CuAl in No. 166, (10-10) plane strained biaxially by +0.5% by DFT (r2SCAN) => calculated bandgap 0.00 eV; vs measured: unstrained CuAl (C2/m): band gap 0 eV (metallic, no gap)
ordered Sc₀.₅In₀.₂₅Al₀.₂₅N in No. 119, (100) plane strained biaxially by +1.6% by GW (G0W0@PBEsol) => calculated bandgap 2.69 eV
tungsten(VI) oxide in No. 63 by MACE-MPA-0 (machine-learned potential) => V/N 14.5 A^3/atom; vs measured: WO3 (P21/c): volume 13.22 Å³/atom (diffraction)
2H-WSe2 in P63/mmc, +3% uniaxial strain along [11-20], other dimensions held by DFT (LDA) (remark: without LO-TO splitting) => highest optical phonon frequency at Γ 305 cm⁻¹; vs measured: unstrained WSe2 (P63/mmc): highest zone-centre phonon 310 cm⁻¹ (resonant Raman scattering)
ZnPbCs₂Br₆ in No. 25, at a pressure of 2 GPa by DFT (r2SCAN) => V/N 34.2 A^3/atom
Zn₄BeS₅ in No. 119, in the BeZn₄Se₅ lattice by vdW-DF-cx => calculated bandgap 1.66 eV
CoTi in No. 221, at a pressure of 4 GPa by WC (remark: doubtful) => mean density of states in a window of roughly ±0.2 eV centred on E_F 1.110 states/eV per atom, spin polarization near the Fermi level 8.78 %, largest atomic spin magnetic moment 0.658 Bohr magnetons
aluminium telluride in No. 146 by DFT (PBEsol) => calculated minimum direct band gap 0.722 eV; vs measured: Al2Te3 (hexagonal, P63mc): band gap 2.3 eV